compound, symmetry, case, functional, remark, result, experimental value
C6Nb2TiW3, P4mm, -, PET-OMat-S (machine-learned potential), -, bulk modulus 311 GPa, -
InSbSe2, C2/c, -, GGA-PBEsol, -, enthalpy of formation -0.23 eV atom⁻¹, -
ordered Hf1.5Zr0.5CS, P-3m1, -, PET-OMat-S (machine-learned potential), -, enthalpy of formation -1.38 eV atom⁻¹, -
C3TaTi3, Cmcm, -, MACE-MPA-0 (machine-learned potential), -, volume per atom 11.6 Å³ per atom, -
PdSn, Pnma, -, r²SCAN, -, volume per atom 19.5 Å³ per atom, volume = 18.74 Å³/atom (diffraction)
Ag2BaS3SeSi, Cm, -, HISS, -, computed energy band gap 2.34 eV, -
Pt3ReSi4Y2, P-4m2, -, DFT-LDA, -, enthalpy of formation -1.04 eV atom⁻¹, -
AgFeSc2, P4/mmm, -, HSE, -, density of states within about 0.2 eV of the Fermi energy 0.327 states/eV per atom; ⟨v_F⟩ 7.267 10⁵ m/s, -
Al2GeN4Zn, I-42m, -, GGA-PBEsol, -, cell length a 4.464 angstrom; unit cell dimension c 8.733 angstrom; volumetric mass density 4.733 g cm⁻³; mean nearest-neighbor separation 1.893 angstrom, -
Bi2MnO9Pb3, P-3m1, -, r²SCAN, -, volumetric mass density 9.575 g cm⁻³; mean nearest-neighbor separation 2.154 angstrom; cell length a 5.808 angstrom; unit cell dimension c 7.352 angstrom; mean distance between the lead site and the 12 closest atoms 2.942 angstrom, -
ScPdGa, P63/mmc, -, WC, doubtful: it includes the strain energy of another functional's geometry, energy per atom referenced to the Pnma structure 5.63 meV/atom, -
W2TiSiC4, P3m1, -, OFR2, -, computed energy band gap 0.00 eV, -
C6H8Al2O4, P-1, -1% strain applied along the [001] axis, PET-OMat-S+D3(BJ) (machine-learned potential), -, strain-induced change in total energy 0.026 meV/atom; axial stress under uniaxial loading (tensile positive) -0.082 GPa, -
TaRu3, Pm-3m, -, optB88-vdW, -, bulk modulus 286 GPa, -
Mg4ZrNbFe2Rh8, I4/mmm, -, r²SCAN, -, net spin moment 0.57 Bohr magnetons per atom, -
Cu5Nb8Ru3, P4mm, -, GGA-PBEsol, -, elastic modulus C33 265.8 GPa; elastic modulus C44 84.57 GPa; polycrystalline Poisson's ratio ν (Hill average) 0.381; longitudinal sound speed in the polycrystalline material 5.420 km/s; polycrystalline transverse sound velocity 2.374 km/s; Debye temperature from elastic wave velocities 323.1 K, -